DFT results

HSEsol gives lithium bismuth selenide (Li3BiSe4) (I4/mmm, no. 139) a calculated electronic band gap of 0.00 eV.

DFT (PBEsol) gives rubidium sodium arsenide (RbNa5As2) (P3m1, no. 156) a density of 2.581 g cm⁻³, an average nearest-neighbor distance of 3.012 Å, a cell length a of 5.079 Å and a mean first-shell distance at the Na site of 3.276 Å.

mBEEF predicts that YCo (Cmcm) has a calculated electronic band gap of 0.00 eV.

optB86b-vdW predicts that lead mercury tin sulfide (Pb2HgSnS4) (R-3m, no. 166) has a calculated electronic band gap of 0.37 eV.

rVV10 predicts that C16H4I4N4 (P-1) has a minimum optical phonon frequency ω_min at the Γ point (imaginary modes negative) of 41.17 cm^-1.

HISS predicts that Ru4Pt2NiAl7 (C2/m) has a DOS within ~0.4 eV of E_F of 0.102 states/eV per atom.

DFT-LDA predicts that the Pt-Au-Pb compound PtAuPb2 (Pmma, no. 51) has a calculated electronic band gap of 0.00 eV.

PET-MAD-S 1.6 (machine-learned potential) gives indium aluminum nitride (In2AlN3) (P3m1, no. 156) (+1.5% uniaxial strain along [0001]) a mean atomic volume of 13.9 Å³ per atom.

DFT (r2SCAN) gives Be2Zn5S4Se3 (R3m) a mean atomic volume of 19.4 Å³ per atom.

DFT (PBEsol) gives platinum nickel germanide (PtNi2Ge4) (R-3m, no. 166) a DOS within ~0.2 eV of E_F of 0.342 states/eV per atom.

DFT (PBEsol) gives vanadium iron carbide (VFe2C) (Pna21, no. 33) (-1.5% uniaxial strain along [100]) a net magnetization of 0.29 μB/atom.

PET-OMat-S (machine-learned potential) gives the Fe-Co-Ni compound FeCo4Ni4 (I4/mmm, no. 139) a c44 of 129.7 GPa, a Poisson's ratio (Voigt–Reuss–Hill average) of 0.295, a longitudinal wave velocity of the polycrystalline aggregate of 5.770 km/s, an aggregate shear-wave velocity V_S of 3.112 km/s and a Debye temperature from elastic constants of 466.8 K.

PET-OMat-S (machine-learned potential) gives titanium ruthenium nickel silicide (Ti2RuNi2Si5) (P4/mmm, no. 123) a B_0 of 163 GPa.

PET-OMat-S (machine-learned potential) predicts that titanium cobalt palladium germanide (Ti3CoPd2Ge3) (Amm2, no. 38) has a formation energy from the elements of -0.64 eV/atom.

PET-OMat-S (machine-learned potential) predicts that zirconium titanium silicide (ZrTi2Si2) (P4/mbm, no. 127) (-1% uniaxial strain along [001]) has a mean atomic volume of 16.3 Å³ per atom.

rVV10 predicts that CdI2-type FeBr2 (P-3m1, no. 164) (spins 120° spiral) has a net magnetization of 0.00 μB/atom. As measured, FeBr2 (P-3m1) has a saturation moment per atom of 1.416 μB (in a saturating field, 4.2 K, magnetization above the metamagnetic transition at 3.15 T).

DFT (r2SCAN) gives YSe2 (P4/nmm) a DOS within ~0.2 eV of E_F of 0.137 states/eV per atom.

DFT (PBEsol) predicts that lanthanum indium oxide (La2InO2) (I4/mmm, no. 139) (-0.8% biaxial strain in the (001) plane) has a mean atomic volume of 23.0 Å³ per atom.

DFT (r2SCAN) gives barium lutetium oxide (Ba2Lu2O5) (Ima2, no. 46) (+1.5% biaxial strain in the (100) plane, other dimensions held) an elastic strain energy of 4.164 meV atom⁻¹ and an average of the two in-plane principal stresses (tension taken as positive) of 2.854 GPa.

TASK predicts that BaRhO6I (P312, no. 149) (at 15 GPa) has an electron band mass of 1.39 m0.

vdW-DF-cx predicts that the U-Pd-Al compound UPd5Al2 (I4/mmm, no. 139) has a DOS within ~0.2 eV of E_F of 1.092 states/eV per atom, a spin polarization near the Fermi level of 78.85 % and a largest single-site spin moment (m_max) of 2.019 μB.

hybrid DFT (HSE06) gives the Na-Ba-Hg-Bi compound NaBaHgBi (F-43m, no. 216) (remark: doubtful) a harmonic average of the effective mass of holes over crystal directions of 0.217 m0.

DFT (r2SCAN) gives the Mn-Ru-Pb compound MnRu4Pb3 (I4/mmm, no. 139) (-0.8% biaxial strain in the (001) plane) a net magnetization of 0.00 μB/atom.

TASK gives Fe2Ga3 (P-3m1) a calculated electronic band gap of 0.00 eV.